## AlAs2LaNi2 (space group P-3m1)
HISS results
theoretical band-gap energy: 0.00 eV

## NiRh5 (space group P4/mmm), ε_[001] = -2%, uniaxial
r2SCAN meta-GGA results
theoretical band-gap energy: 0.00 eV

## Ge3Si2C (space group P3m1)
r2SCAN+SOC results
theoretical band-gap energy: 0.00 eV

## C3Mg2N6Zn (space group C2/m), external pressure of 16 GPa
HSEsol results
theoretical band-gap energy: 4.59 eV

## Sb2TaTi5 (space group P-4m2)
mBEEF results
theoretical band-gap energy: 0.00 eV

## distrontium cuprate (Sr2CuO3) (space group Immm)
SCAN results
theoretical band-gap energy: 0.00 eV
lab value: optical gap 1.5 eV (roughly, the absorption edge, at an unstated temperature)

## Ni2TeY2 (space group P-6m2), +2% biaxial strain parallel to (0001)
DFT (PBEsol) results
theoretical band-gap energy: 0.00 eV

## Ga2In2TeS3Se2 (space group P1)
evGW@r2SCAN results
theoretical band-gap energy: 2.64 eV

## Mg3Te4Zn (space group Pmm2)
B1WC results
theoretical band-gap energy: 2.79 eV

## As4HgMgSn2 (space group I-4)
HSEsol results
theoretical band-gap energy: 0.46 eV

## germanium diselenide (GeSe2) (space group C2221), fixed SiSe2 cell
PBEsol+D3(BJ) results
theoretical band-gap energy: 1.21 eV
lab value: unstrained GeSe2 (amorphous): optical gap 2.2 eV (optical absorption)

## FMnSe (space group P3m1)
HSE06 hybrid DFT results
theoretical band-gap energy: 0.00 eV

## Mg5SSeTe3 (space group R3m), ε_[0001] = -1.6%, uniaxial
GW (G0W0@PBEsol) results
theoretical band-gap energy: 2.90 eV

## wurtzite indium arsenide, ε_[11-20] = +1%, uniaxial
HISS results
theoretical band-gap energy: 0.82 eV
lab value: InAs (wurtzite, P63mc): band gap 0.48 eV (nanostructure, 10 K, polarized photocurrent spectroscopy)

## Au2ZnSiS4 (space group I-4)
evGW0@r2SCAN results
theoretical band-gap energy: 1.60 eV

## Mg5TiSn2 (space group C222), on the lattice of Mg5TiAl2
r2SCAN meta-GGA results
theoretical band-gap energy: 0.00 eV